Compound	Symmetry	Theory	Result	experiment
defect stannite HgIn$_2$Te$_4$	-	r2SCAN+D3	calculated least direct gap 0.90 eV	band gap 0.9 eV (defect stannite, single crystal, 300 K, direct, E perpendicular to c, electroreflectance)
β-AgI	P63mc	HSEsol	volume 34.2 Å³ per atom	volume 34.03 Å³/atom (diffraction)